Simulation summary

formula  space group  case  method  remark  result  experiment
rock-salt ZrN  Fm-3m, no. 225  -  GGA-PBEsol  -  DOS near E$_{F}$ (about ±0.2 eV) 0.314 states/eV per atom; average v$_{F}$ 10.73 10⁵ m/s; isotropic shear modulus μ (Hill approximation) 166.7 GPa; E$_{Hill}$ 415.1 GPa; C11 595.3 GPa; C12 109.2 GPa  shear modulus = 157 GPa (cubic rocksalt), Young's modulus = 510 GPa (fcc), C11 = 471 GPa (rock salt), C12 = 88 GPa (rock salt)
ScAlO3  R32  +1% uniaxial strain along [0001]  rigid-ion Morse (force field)  -  energy relative to the unstrained structure 0.918 meV atom⁻¹; applied uniaxial stress (σ > 0 for tension) 2.918 GPa  -
orthorhombic PtCu$_{2}$Al$_{3}$  Fmm2, no. 42  at 4.5 GPa  r²SCAN  -  maximum first-shell Al–neighbour separation r$_{max}$ 3.240 Å; volumetric strain -2.977 %  -
GeSi3  R3m  at 2 GPa  GGA-PBEsol  -  softest optical mode frequency at q = 0 (negative if unstable) 84.74 cm-1  -
hexagonal HfCo$_{6}$Zn$_{5}$Ga  P-6m2, no. 187  -  GGA-PBE  -  volume per atom 13.4 Å³ per atom  -
orthorhombic ordered TiSi$_{0.5}$Ge$_{0.5}$  Immm, no. 71  -  GGA-PBE  -  heat of formation -0.48 eV/atom  -
monoclinic Fe$_{2}$Co$_{3}$PtNi$_{6}$  Pm, no. 6  -1% biaxial strain in the (010) plane  GGA-PBEsol  -  magnetic moment per atom 1.18 Bohr magnetons per atom  -
hexagonal WMo$_{2}$VSe$_{8}$  P-6m2, no. 187  +1.5% biaxial strain in the (0001) plane  PBE+D3(BJ)  -  lattice constant a 3.331 Å; cell parameter along the c axis 25.07 Å; ρ 7.297 g/cc; ⟨d$_{NN}$⟩ 2.527 Å; minimum distance from Mo to its nearest neighbors 2.536 Å; maximum first-shell Mo–neighbour separation r$_{max}$ 2.537 Å  -
HgZnS2  P3m1  +3% uniaxial strain along [11-20]  Stillinger-Weber (force field)  without LO-TO splitting  maximum zone-center phonon frequency (no LO-TO splitting) 448 cm-1  -
orthorhombic NbW$_{3}$S$_{8}$  Pmm2, no. 25  -  GFN1-xTB (tight binding)  -  DOS near E$_{F}$ (about ±0.4 eV) 0.307 states/eV per atom  -
rutile-type ZrO$_{2}$  P4$_{2}$/mnm, no. 136  on the lattice of SnO2  HSE06@PBE  -  computed band gap 5.63 eV  unstrained ZrO2 (phase not stated): band gap = 5.7 eV (approximate)
tetragonal MgO  P4$_{2}$/mnm, no. 136  +2% uniaxial strain along [001]  GGA-PBEsol  -  conduction-band effective mass 0.35 m₀  -
rhombohedral TiSiC$_{2}$  R3m, no. 160  -  r2SCAN+D3(BJ)-ATM  -  heat of formation -0.24 eV/atom  -
tetragonal Na$_{5}$Sr$_{2}$As$_{3}$  I4/mmm, no. 139  -  GGA-PBEsol  doubtful: the gap is so narrow that the bands may be inverted  conduction-band effective mass 0.09 m₀  -
trigonal MgZn$_{2}$S$_{2}$Se  P3m1, no. 156  +3% biaxial strain in the (0001) plane  GGA-PBE  without LO-TO splitting  maximum zone-center phonon frequency (no LO-TO splitting) 334 cm-1  -
tetragonal PtS  -  -0.75% biaxial strain in the (001) plane  PET-MAD-S 1.6 (machine-learned potential)  without LO-TO splitting  maximum zone-center phonon frequency (no LO-TO splitting) 475 cm-1  -
monoclinic ordered In$_{0.5}$Ga$_{0.5}$Se$_{0.5}$Te$_{0.5}$  Cm, no. 8  -  PBE+D3(BJ)  -  minimum distance from Se to its nearest neighbors 2.520 Å; maximum first-shell Se–neighbour separation r$_{max}$ 2.654 Å  -
rhombohedral ordered NiAsS$_{1.5}$Se$_{1.5}$  R3, no. 146  -  DFT-LDA  -  computed band gap 0.00 eV  -
cubic ordered Mg$_{0.75}$Zn$_{0.25}$O  Pm-3m, no. 221  +1.2% uniaxial strain along [111]  LDA+U  -  computed lowest direct bandgap 3.610 eV  -
rhombohedral ordered In$_{0.5}$Al$_{0.5}$N  R3m, no. 160  +1.6% uniaxial strain along [0001]  revTPSS  -  energy relative to the unstrained structure 2.870 meV atom⁻¹; applied uniaxial stress (σ > 0 for tension) 4.762 GPa  -
tetragonal AgHf$_{2}$Sb$_{3}$  P-4m2, no. 115  -  r²SCAN  -  heat of formation -0.38 eV/atom  -
orthorhombic Hg$_{2}$MgSTe$_{2}$  Imm2, no. 44  +1% uniaxial strain along [100]  GGA-PBEsol  -  energy relative to the unstrained structure 0.392 meV atom⁻¹; applied uniaxial stress (σ > 0 for tension) 0.399 GPa  -
cubic CdGa$_{2}$S$_{4}$  Fd-3m, no. 227  -2.4% uniaxial strain along [001]  r²SCAN  -  computed lowest direct bandgap 2.002 eV  unstrained CdGa2S4 (thiogallate, I-4): smallest direct gap = 3.25 eV (300 K, forbidden transition, optical)
rhombohedral Li$_{2}$NbBiO$_{6}$  R-3, no. 148  +1.6% biaxial strain in the (0001) plane  HSE06@PBE  -  computed band gap 2.92 eV  -
CdZnS2  R-3m  -  DFT-LDA  -  volume per atom 17.3 Å³ per atom  -
monoclinic ordered Hf$_{0.4}$Ti$_{0.6}$N  C2/m, no. 12  -1.6% biaxial strain in the (001) plane  GGA-PBEsol  -  DOS near E$_{F}$ (about ±0.2 eV) 0.389 states/eV per atom; mean in-plane stress σ$_{∥}$ (positive = tensile) -9.842 GPa  -
TaWCo6  P4/mmm  -  GGA-PBE  -  heat of formation -0.11 eV/atom  -
rhombohedral ordered NiHf$_{0.5}$Ti$_{0.5}$O$_{3}$  R3, no. 146  +1.6% biaxial strain in the (0001) plane, other dimensions held  r²SCAN  -  computed band gap 2.40 eV  -
TaNbW2S8  Pmm2  +4.5% biaxial strain in the (010) plane  DFT-LDA  -  energy relative to the unstrained structure 56.52 meV atom⁻¹; mean in-plane stress σ$_{∥}$ (positive = tensile) 10.75 GPa  -
trigonal In$_{2}$YAlN$_{4}$  P3m1, no. 156  -  GGA-PBE  -  conduction-band effective mass 0.13 m₀  -
paraelectric LiNbO$_{3}$  -  -  GGA-PBEsol  -  lattice constant a 5.184 Å; cell parameter along the c axis 13.64 Å; ρ 4.642 g/cc; ⟨d$_{NN}$⟩ 1.972 Å  a = 5.138, c = 13.499 Å (diffraction); LiNbO3 (trigonal 3m, R3c): density = 4.64 g/cm³ (single crystal)
cubic VMn$_{2}$Sn  Fm-3m, no. 225  -  MACE-MPA-0 (machine-learned potential)  -  heat of formation -0.05 eV/atom  -